DFT results

BiMg2KRbSb (space group #5) | B1WC | calculated band gap E_g 1.44 eV
Ni3Se2 (space group #63), in the Ni3Te2 lattice | PBEsol+DMFT | largest persistent d-electron local moment in the paramagnet 0.424 Bohr magnetons | maximum instantaneous local moment of a d shell 1.062 Bohr magnetons | mass enhancement factor 2.549
Cd2Ni3Y3N2 (space group #166) | MS-B86bl | calculated band gap E_g 0.00 eV
LaCu2BiO2Te2 (space group Cm) | r2SCAN | volume 20.0 Å³ per atom
HfAlIr2 (space group Fm-3m) | HSE06 | calculated band gap E_g 0.00 eV
LiICl2 (space group #194) | rSCAN | hole effective mass m_h* harmonically averaged over directions 0.921 m0
La2InGaC2O2 (space group P3m1) | PBEsol | volume 16.3 Å³ per atom
ordered PbHg2S0.5Se2.5 (space group #156) | HSE06 | calculated band gap E_g 0.53 eV
InZn4Cu5 (space group #123), +1.6% [110] uniaxial strain | r2SCAN | lattice constant a 3.053 Å | c-axis lattice parameter 14.31 Å | D_calc 8.641 g cm⁻³ | average distance from each atom to its closest neighbor 2.558 Å | d_min(In–first shell) 2.772 Å | maximum first-shell bond length around indium 3.080 Å
SnBa5 (space group #123) | PBEsol+D3(BJ) (remark: doubtful: it includes the strain energy of another functional's geometry) | heat of formation -0.17 eV/atom
CsCl-type AlPd, +1% strain along the [111] axis, no transverse cell relaxation | r2SCAN | average distance from each atom to its closest neighbor 2.646 Å | d_min(Al–first shell) 2.646 Å | maximum first-shell bond length around aluminum 2.669 Å
CrTl2FCl3 (space group #71) | r2SCAN | heat of formation -1.56 eV/atom
IrGa2O6 (space group Pnnm), +2% uniaxial strain along [100] | r2SCAN | volume 10.9 Å³ per atom
HfPbO3 (space group #46), shear strain of +4.5% between the [001] and [010] directions | mBJ | calculated minimum vertical band gap 3.423 eV; vs experiment: unstrained HfPbO3 (perovskite, Pbam): band gap = 3.4 eV (optical measurement)
MnPtFe4 (space group Cmmm) | r2SCAN | D_calc 10.12 g cm⁻³ | average distance from each atom to its closest neighbor 2.480 Å | lattice constant a 2.942 Å | length of lattice vector b 12.63 Å | c-axis lattice parameter 4.181 Å | average distance from the Fe site to its 12 nearest neighbors 2.665 Å
SrLuCuS2Se (space group Cmcm) | AK13 | electron effective mass m* 0.72 m0
FeRu2LaO6 (space group #146), -2.4% (0001) biaxial strain | r2SCAN | DOS within ~0.2 eV of E_F 0.393 states/eV per atom | spin polarization ratio near the Fermi energy -98.86 % | largest atomic spin magnetic moment 3.933 Bohr magnetons | energy difference ΔE with respect to the unstrained lattice 9.623 meV/atom | ⟨σ_∥⟩ (tension positive) -5.357 GPa
Ru2V3 (space group #123), +1% (110) biaxial strain | r2SCAN | strain component in the direction normal to (110) -0.942 %
Ti5Mo4Ni (space group P4/mmm) | EAM (force field) (remark: without LO-TO splitting) | maximum zone-center phonon frequency (no LO-TO splitting) 260 cm-1
FeMn5Pt6 (space group #12) | MACE-MPA-0 (machine-learned potential) (remark: without LO-TO splitting) | maximum zone-center phonon frequency (no LO-TO splitting) 218 cm-1
FeV3Hf2 (space group #166) | BEEF-vdW | reflectance at 589 nm 65.74 % | index of refraction n for 589 nm light 3.068 | extinction coefficient k at 589 nm 4.390 | index of refraction n for 193 nm light 1.162 | extinction coefficient k at 193 nm 2.255
Ni2Si (space group Pnma), -2.25% biaxial strain in the (100) plane | r2SCAN | maximum first-shell bond length around silicon 2.883 Å | strain component in the direction normal to (100) 3.609 %
ordered Ga0.75Al0.25Sb (space group #8) | LAK | volume 30.7 Å³ per atom
Ne (space group #225), external pressure of 4.5 GPa | rVV10 (remark: doubtful) | hole effective mass m_h* harmonically averaged over directions 3.363 m0
Si2CO6 (space group #5), +0.5% (001) biaxial strain | PBEsol | volume 10.4 Å³ per atom
ordered W0.5Mo0.5O3 (space group #160), -0.5% (0001) biaxial strain | PBEsol | volume 13.9 Å³ per atom
GaLaOSe2 (space group #129) | PBEsol | electron effective mass m* 1.09 m0
Al3B4N6As (space group R3m), -0.8% biaxial strain in the (0001) plane | r2SCAN | lattice constant a 2.906 Å | c-axis lattice parameter 50.88 Å | D_calc 3.792 g cm⁻³ | average distance from each atom to its closest neighbor 1.655 Å | d_min(As–first shell) 1.936 Å | strain component in the direction normal to (0001) 0.298 %
Ga3Se2S (space group #156) | rev-vdW-DF2 | volume 23.8 Å³ per atom
GeC2O4 (space group C2/c) | B1WC | calculated minimum vertical band gap 3.939 eV
ordered MoIn0.5Ga0.5O4 (space group #44), external pressure of 2.5 GPa | PBEsol | calculated band gap E_g 0.00 eV
C2H4O2SSe (space group #7), -1% [010] uniaxial strain | r2SCAN+D3(BJ) | electron effective mass m* 1.02 m0